Simulation summary

We ran DFT-HSE06 on the rhombohedral La4InGa2(10-11) surface [R-3m, #166] (8.9 Å slab) (remark: doubtful: it includes the strain energy of another functional's geometry) and found that its surface formation energy is 0.85 J m⁻².

When a sheet of monoclinic BiTeSe4 [P2/m, #10] (1L nanosheet) is calculated with DFT-r2SCAN, the calculated band gap Eg is 0.00 eV.

When the (110) surface of TiV3 [Cmcm] (9.9 Å film) is calculated with MS1 (remark: doubtful: it includes the strain energy of another functional's geometry), the surface formation energy is 2.38 J m⁻².

We ran vdW-DF on the tetragonal WPtCu(100) surface [P4/nmm, #129] (5.5 Å slab) and found that its electron work function is 4.41 eV.

We ran DFT-r2SCAN on monoclinic Fe3WB4 [Pc, #7] and found that its net magnetization is 0.79 μ_B/atom.

We ran DFT-HSE06 on Nb substituting for Ti in TiIrGe [P-62c] (1 in 12) and found that its DOS within ~0.4 eV of EF is 0.227 states/eV per atom.

We ran DFT-HSE06 on an Ir atom occupying a Ga lattice site in rhombohedral InGaZnO4 [R3m, #160] (substituted fraction x = 1/4) (remark: doubtful) and found that its calculated maximum gap around the Fermi energy is 1.520 eV. In experiments on undoped InGaZnO4 (R-3m), the band gap is 3.27 eV (powder, optical gap).

When the (110) surface of Ti2Ga3 [P4/m] (8.8 Å film) is calculated with DFT-r2SCAN, the DOS within ~0.2 eV of EF is 0.785 states/eV per atom.

We ran PET-OMat-S (machine-learned potential) on tetragonal Pt3CuNiAl3 [I4mm, #107] and found that its K0 is 148 GPa.

We ran r2SCAN+rVV10 on tetragonal Y2O2Se [I4/mmm, #139] and found that its volume is 17.4 Å^3/atom.

When a neutral Al vacancy (site 1 of 2) in MgAl2Se4 [I-4] (35-atom cell, from the pure elements) is calculated with DFT-r2SCAN, the defect formation energy is 5.68 eV.

We ran SG4 on Bi5As3Te6 [Pm] and found that its E_mix (ref. Bi4Te3 and As4Te3, both R-3m) is 43.90 meV atom⁻¹.

We ran DFT-HSE06 on tetragonal ZnSe [P4/nmm, #129] and found that its calculated band gap Eg is 2.75 eV. In experiments on ZnSe (F-43m), the band gap is 2.82 eV.

We ran DFT-HSE06 on a Pd atom occupying an Ag lattice site in hexagonal SrAg3Al2 [P6/mmm, #191] (substituted fraction x = 1/18) and found that its ΔE_sub is -1.45 eV.

We ran DFT-HSE06 on a Ni atom occupying a Pt lattice site in rhombohedral PtPd3Al3Si [R3, #146] (substituted fraction x = 1/4) (remark: doubtful: it includes the strain energy of another functional's geometry) and found that its ΔE_sub is 1.03 eV.

We ran PBEsol+DMFT on MgTi2Co3 [P4/mmm] and found that its max. long-lived d moment (PM state) is 0.364 μB, its largest equal-time local magnetic moment of any d shell is 1.614 μB and its quasiparticle mass enhancement is 1.552.